Computed values

Q: What does DFT (PBE) give for MgZnO2 (P3m1)?
A: The mean atomic volume is 12.3 A^3/atom.

Task: estimate the DFT (PBE) result for AlVO4 (aluminum orthovanadate) (I-4m2).
Answer: lattice parameter a 3.697 Å, cell parameter along the c axis 9.151 Å, ρ 3.767 g/cm³, average nearest-neighbor distance 1.882 Å and min. internuclear distance 1.879 Å

Task: estimate the PW91 result for a (110)-oriented film of GaP (gallium monophosphide) (≈12-Å-thick layer).
Answer: theoretical direct gap Eg,dir 1.848 eV

Task: estimate the DFT (PBE) result for Co2GeSi (P21).
Answer: lattice parameter a 4.536 Å, lattice parameter b 4.537 Å, cell parameter along the c axis 4.551 Å, ρ 7.752 g/cm³, average nearest-neighbor distance 2.345 Å and interaxial angle β in the conventional cell 90.61 deg

Q: What does DFT-LDA give for Th2SiGeO8 (I-4m2)?
A: The directional harmonic mean hole mass ⟨1/mh*⟩⁻¹ is 1.321 mₑ.

Task: estimate the r2SCAN meta-GGA result for neutral Ag on the As site in SrAg4AsSb (R3m) (periodic cell with 28 atoms).
Answer: N(E) within ~0.4 eV of EF 0.213 states/eV per atom

Task: estimate the DFT (PBE) result for the (001) surface of rock-salt niobium(IV) carbide (thickness t = 13.4 Å).
Answer: average nearest-neighbor distance 2.185 Å, extent of the slab's atomic coordinates along the surface normal 11.31 Å and min. internuclear distance 2.077 Å

Q: What does DFT (PBEsol) give for the (001) surface of rock-salt zinc monoxide (thickness t = 8.5 Å)?
A: The γ_surf is 0.76 J/m^2.

Q: What does DFT-LDA give for an In-on-Ge substitution (site 2 of 2) in Ge3N4 (trigermanium tetranitride) (P31c) (1 out of 12) (remark: doubtful: the moment doesn't fit the electron count, so bands are partly filled on this k-mesh)?
A: The total spin moment ms of the cell is 0.525 μB and the maximum spin magnetic moment on a single atom is 0.131 μB.

Q: What does r2SCAN meta-GGA give for a S-on-Cl substitution in CsMgCl3 (caesium magnesium chloride) (P63/mmc) (1 out of 18)?
A: The lattice parameter a is 7.307 Å, the cell parameter along the c axis is 6.170 Å, the mean dopant–neighbour distance over the 2 closest atoms is 2.531 Å and the ΔV/V (per-atom volumes) is 0.486 %.

Task: estimate the r2SCAN meta-GGA result for the (110) surface of WGeSi (I4mm) (thickness t = 9.3 Å).
Answer: work function φ 4.38 eV

Q: What does r2SCAN meta-GGA give for In2AlAs3 (P3m1)?
A: The theoretical maximum bandgap in the neighbourhood of the Fermi energy is 0.471 eV and the theoretical highest occupied to lowest unoccupied eigenvalue gap is 0.471 eV.

Q: What does DFT (PBE) give for Hf4Zr2Ni3Pt3Ge6 (Pmm2) (remark: doubtful: it includes the strain energy of another functional's geometry)?
A: The formation energy per atom is -0.88 eV/atom.

Task: estimate the HSE06@PBE result for the (110) surface of chalcopyrite zinc silicon diphosphide (I-42d) (thickness t = 17.2 Å).
Answer: ionization potential (IP) 6.03 eV

Q: What does DFT (PBEsol) give for the (110) surface of WCuAl4 (Cmme) (thickness t = 6.7 Å)?
A: The N(E) within ~0.2 eV of EF is 0.631 states/eV per atom.

Q: What does PBE+D3 give for the (11-20) surface of SrFCl (P63/mmc) (thickness t = 4.1 Å) (remark: doubtful: it includes the strain energy of another functional's geometry)?
A: The γ_surf is 0.63 J/m^2.

Q: What does DFT (PBEsol) give for the (10-10) surface of NiAs-type nickel sulphide (thickness t = 5.9 Å)?
A: The γ_surf is 0.53 J/m^2.

Task: estimate the DFT (PBE) result for a Si-on-Sb substitution (next to 4 Bi, 2 Sb and 6 Yb) in YbBiSb (Amm2) (1 out of 12).
Answer: N(E) within ~0.4 eV of EF 1.323 states/eV per atom

Q: What does PBE+D3(BJ) give for a P-on-Se substitution (6-fold site) in Sb4Se3Te3 (P-1) (1 out of 9)?
A: The lattice parameter a is 4.108 Å, the lattice parameter b is 7.073 Å, the cell parameter along the c axis is 10.01 Å, the mean dopant–neighbour distance over the 6 closest atoms is 2.879 Å and the ΔV/V (per-atom volumes) is -1.898 %.

Task: estimate the DFT (PBEsol) result for a neutral native Sn interstitial in Si2GeSn (P-4m2) (+2% biaxial strain in the (001) plane, 32-atom supercell).
Answer: theoretical highest occupied to lowest unoccupied eigenvalue gap 0.000 eV

Q: What does r2SCANh give for ZrSe2 (zirconium(IV) selenide) (P21/c)?
A: The theoretical maximum bandgap in the neighbourhood of the Fermi energy is 1.164 eV and the theoretical highest occupied to lowest unoccupied eigenvalue gap is 1.164 eV.
Experiment gives ZrSe2 (1T, P-3m1) a band gap of 1.2 eV.

Q: What does DFT (PBE) give for MgCdZn2SeTe3 (Pm)?
A: The electron effective mass is 0.10 mₑ.

Task: estimate the r2SCAN+SOC result for Ti3Hf2C2N3 (R3m).
Answer: N(E) within ~0.4 eV of EF 0.294 states/eV per atom

Task: estimate the DFT (PBEsol) result for a neutral missing Se atom (site 3 of 5) in Cd6Se5Te (P1) (periodic cell with 24 atoms).
Answer: theoretical maximum bandgap in the neighbourhood of the Fermi energy 0.769 eV and theoretical highest occupied to lowest unoccupied eigenvalue gap 0.769 eV